Calculated properties

We ran HSE06 on substitutional Te on the vanadium site in scheelite-type YVO₄ (1-in-4 replacement) and found that its calculated width of the largest electronic gap close to E_F is 1.750 eV, its calculated energy gap between occupied and unoccupied states is 1.552 eV, its total magnetic moment per cell is 1 μB and its max. atomic spin moment m_s is 0.264 μB. In the lab, undoped YVO4 (zircon, I41/amd) shows a band gap of 3.8 eV (single crystal, optical absorption and reflectance). When BaPbHfZrO₆ [F4̄3m] is calculated with SevenNet-l3i5 (machine-learned potential), the volume per atom is 15 Å3/atom. We ran HISS on Y₂SiS [I4₁/amd] and found that its calculated electronic band gap is 0.0 eV. We ran HSE06 on a neutral N interstitial defect in thorium telluride (Th₇Te₁₂) [P6̄] (simulation box of 38 atoms) and found that its density of electronic states g(E) within roughly 0.4 eV on either side of the Fermi level is 0.190 states/eV per atom. When a (110) slab of Sr-La-Ag compound SrLa₄Ag₅ [P4/mmm] (10.7 Å thick layer) is calculated with HSE06 (remark: doubtful: it includes the strain energy of another functional's geometry), the E_surf is 0.7 J/m². We ran HSE06 on a (101) slab of Sr-Cu-Sn compound SrCu₄Sn₂ [I4/mcm] (8.4 Å thick layer) and found that its calculated electronic band gap is 0.0 eV. When substitutional Al on the Ga site in Pt-Zn-Ga compound Pt₄Zn₃Ga [C2/m] (1-in-4 replacement) is calculated with r²SCAN+D3(BJ), the density of electronic states g(E) within roughly 0.4 eV on either side of the Fermi level is 0.203 states/eV per atom. We ran PBEsol+DMFT on the Ni-Cu-Ag-Al compound Ni₆CuAgAl₄ [I4/mmm] and found that its maximum PM-phase persistent d-shell moment is 0.069 μB, its maximum equal-time d-shell moment is 0.951 μB and its quasiparticle mass renormalisation is 1.251. When calcium yttrium silver sulfide (CaYAgS₃) [P2₁/m] is calculated with MACE-MPA-0 (machine-learned potential), the volume per atom is 23 Å3/atom. When a neutral Ga-on-Mg antisite defect in magnesium gallium tin oxide (MgGa₂SnO₆) [P3̄m1] (simulation box of 40 atoms) is calculated with r2SCAN, the average outward breathing displacement of the defect's nearest neighbours is -0.073 angstrom and the largest host-atom relaxation distance is 0.078 angstrom. When a (001) slab of calcium chromium nitride (Ca₃CrN₃) [Cmcm] (10.0 Å thick layer) is calculated with PBEsol+DMFT, the maximum PM-phase persistent d-shell moment is 1.661 μB and the maximum equal-time d-shell moment is 2.259 μB. When Pr₂Ni₂O₃N [Fmmm] is calculated with HSE06 (remark: doubtful), the max. atomic spin moment m_s is 1.903 μB.